First-principles data

We ran GW (G₀W₀@r²SCAN) on YBaSe2F in #123 and found that its calculated energy gap is 3.03 eV.
When CdMgY2Cs2Se6 in #38 is calculated with r²SCAN0, the calculated energy gap is 4.33 eV.
When AlCu2Ti in #225 (+3% uniaxial strain along [110], other dimensions held) is calculated with vdW-DF2, the calculated energy gap is 0.00 eV.
When MgGaTlSe2Te2 in C2 is calculated with TASK, the calculated energy gap is 1.15 eV.
We ran rMS-RPBEl on Sr2CuO3 in Immm and found that its calculated energy gap is 0.00 eV. In the lab, it shows an optical gap of 1.5 eV (roughly, the absorption edge, at an unstated temperature).
We ran HSE12 on BiSbSeTe2 in #10 (+0.75% uniaxial strain along [010]) and found that its calculated energy gap is 0.61 eV.
We ran LDA (VWN) on 3R-MoS2 in R3m (+2% uniaxial strain along [1-100]) and found that its calculated energy gap is 0.87 eV.
We ran HSE06 on M'-YTaO4 in P2/c and found that its calculated energy gap is 5.70 eV. As measured, it has an optical gap of 5.1 eV (at an unstated temperature, from absorption and luminescence, on a powder).
When Ti2BaO5 in #5 is calculated with r2SCAN, the calculated energy gap is 2.57 eV. When it is measured, the optical gap is 3.4 eV (roughly, at an unstated temperature, from the optical absorption edge, on a single crystal).
When AlScB2N4 in #6 is calculated with HSE06, the calculated energy gap is 3.58 eV.
When SnGe3 in #160 is calculated with optB86b-vdW, the calculated energy gap is 0.00 eV.
We ran HISS on La2Al2Se in C2/m and found that its calculated energy gap is 0.00 eV.
We ran evGW@r²SCAN on delafossite CuInO2 in R-3m (+1% uniaxial strain along [0001], other dimensions held) and found that its calculated energy gap is 2.01 eV.
We ran N12 on GaCo5 in #65 and found that its calculated energy gap is 0.00 eV.
When W3TaCN3 in #25 (on the lattice of VW3CN3) is calculated with PBEsol, the calculated energy gap is 0.00 eV.
We ran HSEsol on Nb4Mo in I4/m and found that its calculated energy gap is 0.00 eV.
When NaInSe2 in P-3m1 (-3% biaxial strain in the (0001) plane) is calculated with HSE06, the calculated energy gap is 2.03 eV.
When AgSr4As in #10 is calculated with HISS, the calculated energy gap is 0.00 eV.
When TaScBa2O6 in #12 is calculated with HSE06, the calculated energy gap is 4.67 eV. Measurements on TaScBa2O6 (Fm-3m) find a band gap of 4.66 eV (powder, diffuse reflectance).
When AlGa3NAs3 in #6 is calculated with LDA, the calculated energy gap is 0.00 eV.
When PtSr4 in #10 is calculated with HISS, the calculated energy gap is 0.00 eV.
When SnSb2Te4 in #166 (-1.5% uniaxial strain along [1-100]) is calculated with LDA, the calculated energy gap is 0.00 eV.
We ran HSE06 on InIrRuHf in #216 and found that its calculated energy gap is 0.00 eV.
When Zr2HfN2 in #71 is calculated with HISS+SOC, the calculated energy gap is 0.00 eV.